| Formula | Space group | Case | lab value | Theory | Remark | Result |
|---|---|---|---|---|---|---|
| Ba2CuSe3 | P-6 | at 3 gigapascals | - | r²SCAN | - | volume 35.8 Å³/atom |
| Ba2FeNbO6 | P4/mmm | spins alternating (110) planes | - | HSE03 | - | net magnetic moment 0.00 μB/atom |
| D022 tantalum trialuminide | - | - | - | LDA | - | density of states within about 0.2 eV of the Fermi level 0.146 states/eV per atom |
| TiVC2 | P4/mmm | - | - | LDA (VWN) | - | density of states within about 0.4 eV of the Fermi level 0.431 states/eV per atom |
| InAlSb2 | R3m | applied [1-100]–[0001] shear of +4.5% | - | GGA-PBE | without LO-TO splitting | highest zone-center phonon frequency 298 cm-1 |
| LiRh2Sn | Fm-3m | - | - | r²SCAN | doubtful: it includes the strain energy of another functional's geometry | formation energy -0.58 eV/atom |
| HfZrN2 | P4/mmm | - | - | MACE-MPA-0 (machine-learned potential) | without LO-TO splitting | highest zone-center phonon frequency 455 cm-1 |
| KLuS2 | R-3m | +1.5% biaxial strain in the (10-10) plane | unstrained KLuS2 (R-3m): a = 3.947 Å | r²SCAN | - | lattice constant a 3.943 Å; lattice constant c 22.24 Å; density 4.577 g/cm³; mean distance to the nearest neighbour 2.826 Å; shortest distance from K to its first shell of neighbours 3.200 Å; longest distance from K to its first shell of neighbours 3.209 Å |
| Al3GaP4 | Cm | - | - | GW (G0W0@PBE) | - | computed band gap 2.43 eV |
| KLiTa2O6 | C2 | (010) in-plane biaxial strain of +2% | - | GGA-PBEsol | - | energy relative to the unstrained cell 4.207 meV/atom; mean in-plane stress, positive in tension 2.593 GPa |
| Sr2HfTiO6 | I4/m | - | - | PW91 | - | hole mass (harmonic mean over directions) 2.022 m_e |
| diboron trioxide | R-3c | - | - | r2SCAN+rVV10 | doubtful: two programs disagree under rev-vdW-DF2 | lattice constant c 17.49 Å |
| Zr2Ta3NbN6 | P-6m2 | - | - | GGA-PBEsol | - | formation energy -1.46 eV/atom |
| Al4Sb3P | P-43m | +1% strain applied along the [111] axis | - | HSE06@PBE | - | computed smallest direct gap 1.510 eV |
| Y2Fe2Co15 | R-3m | - | - | GGA-PBE | - | lattice constant a 8.319 Å; lattice constant c 12.08 Å |
| Ca3SiO | Imma | (001) in-plane biaxial strain of +2% | - | GGA-PBE | - | energy relative to the unstrained cell 6.403 meV/atom; mean in-plane stress, positive in tension 2.451 GPa |